Simulation summary

When Cu₂TiCl₆ (space group R3) (fixed Cu₂SnCl₆ cell) is calculated with r2SCAN+rVV10, the theoretical Eg^dir is 1.029 eV. Experimentally, unstrained CdS (hexagonal, P63mc) has a band gap of 2.42 eV. We ran DD-RSH-CAM on CdS (space group R3m) ((0001) biaxial strain, ε = +1.5%) and found that its theoretical Eg^dir is 2.589 eV. When Ge3Si11 (space group R3m) is calculated with rev-vdW-DF2, the theoretical Eg^dir is 1.206 eV. We ran HSE06 on Al₄AsSb₃ (space group Amm2) and found that its theoretical Eg^dir is 1.167 eV. We ran GLLB-SC on MgZn₅S₄Se₂ (space group P3m1) and found that its theoretical Eg^dir is 2.932 eV. When PN₂F₅ (space group P1) (at p = 1.5 GPa) is calculated with vdW-DF2, the theoretical Eg^dir is 6.997 eV. When MgCdZn₅Se₇ (space group R3m) is calculated with HSE06, the theoretical Eg^dir is 2.099 eV. When BaYCuSe3 (space group Cmcm) is calculated with optPBE-vdW, the theoretical Eg^dir is 1.300 eV. We ran HSE06 on LiK₂Rb₂F₅ (space group C2/m) and found that its theoretical Eg^dir is 7.761 eV. Experiment gives unstrained ZrO2 (monoclinic, P21/c) a smallest direct gap of 5.3 eV (electron energy loss spectroscopy). We ran PBEsol on ZrO2 (space group Pca21) (+0.5% biaxial strain in the (010) plane) and found that its theoretical Eg^dir is 3.939 eV. Measurements on Mg3CdTe4 (alloy, F-43m) find a band gap of 2.8 eV (film). When Mg3CdTe4 (space group P-43m) (at 4 GPa) is calculated with M11, the theoretical Eg^dir is 7.332 eV. Measurements on unstrained GaN (cubic, F-43m) find a band gap of 3.3 eV. We ran rMS-RPBEl on zinc-blende GaN (space group F4̄3m) ((001) biaxial strain, ε∥ = -2.4%, ε⊥ = 0) and found that its theoretical Eg^dir is 1.984 eV. In the lab, BN (hexagonal (h-BN), P63/mmc) shows a smallest direct gap of 6.45 eV (film, doped, 300 K, photocurrent excitation spectroscopy). When hexagonal BN (+1.2% uniaxial strain parallel to [11̄00]) is calculated with HSE06, the theoretical Eg^dir is 5.893 eV. When BaSrMgAs₂ (space group Cmc2₁) is calculated with TASK, the theoretical Eg^dir is 2.212 eV. We ran SOGGA on RbHgInF₆ (space group P312) and found that its theoretical Eg^dir is 3.006 eV. When BaSrSn₂N₄ (space group I4̄) (uniaxial [110] strain of +1%, laterally clamped) is calculated with vdW-DF-cx, the theoretical Eg^dir is 1.110 eV. We ran SOGGA11-X on Au2HPS4 (space group P1) (+3% biaxial strain in the (001) plane) and found that its theoretical Eg^dir is 5.071 eV. Measurements on unstrained Mg2SiO4 (forsterite, Pnma) find a band gap of 8.7 eV (300 K, normal-incidence specular reflectance). We ran HSE06 on Mg₂SiO₄ (space group Cmc2₁) ((001) biaxial strain, ε = +2.4%) and found that its theoretical Eg^dir is 6.303 eV. We ran DD-PBE0 on AlSiCN (space group P3m1) (at p = 2 GPa) and found that its theoretical Eg^dir is 5.597 eV. When Cs₂SeI₄ (space group I4/mmm) ((001) biaxial strain, ε = -2.4%) is calculated with HSE06, the theoretical Eg^dir is 2.593 eV, the total energy per atom referenced to zero strain is 2.238 meV atom⁻¹ and the mean in-plane stress (negative in compression) is -0.287 GPa. When Rb₂Ga₂SiGe (space group P6̄m2) ((0001) biaxial strain, ε = +3%) is calculated with HSE06, the theoretical Eg^dir is 0.413 eV, the total energy per atom referenced to zero strain is 19.51 meV atom⁻¹ and the mean in-plane stress (negative in compression) is 3.230 GPa. We ran OFR2 on ScInSe2O6F2 (space group Pm) and found that its theoretical Eg^dir is 3.839 eV. When unstrained BaTiO3 (P4mm) is measured, the smallest direct gap is 3.05 eV (298 K, optical absorption). When rhombohedral BaTiO₃ (+2.25% uniaxial strain parallel to [112̄0]) is calculated with PBEsol, the theoretical Eg^dir is 2.694 eV. Experimentally, Se (P3121) has a smallest direct gap of 1.95 eV (at an unstated temperature). When trigonal Se (space group P3₁21) is calculated with EV93, the theoretical Eg^dir is 1.291 eV. When Rb2HgGeSe4 (space group I-42m) (-1.5% biaxial strain in the (100) plane, other dimensions held) is calculated with HSE06, the theoretical Eg^dir is 2.677 eV. We ran HSE12s on Cd₂Hg₂SSe₂Te (space group Amm2) and found that its theoretical Eg^dir is 0.310 eV. Experiment gives MoTe2 (P63/mmc) a smallest direct gap of 1.06 eV (spectroscopic ellipsometry). When 3R-MoTe₂ is calculated with LDA, the theoretical Eg^dir is 1.065 eV. When Sc₂CuAgSe₄ (space group Cm) (at p = 3 GPa) is calculated with PBEsol, the theoretical Eg^dir is 0.718 eV. When Ga₂Se₂Te (space group I4₁md) (-3% uniaxial strain parallel to [001]) is calculated with r2SCAN+D3(BJ), the theoretical Eg^dir is 2.265 eV. We ran DD-RSH-CAM on MgLa2O4 (space group Imma) and found that its theoretical Eg^dir is 5.719 eV. When Mg₂AgGaTe₄ (space group I4̄2m) (uniaxial [001] strain of +4.5%, laterally clamped) is calculated with r2SCAN+SOC, the theoretical Eg^dir is 1.367 eV. When MgCd3Te3Se (space group R3m) is calculated with HSE06, the theoretical Eg^dir is 1.822 eV.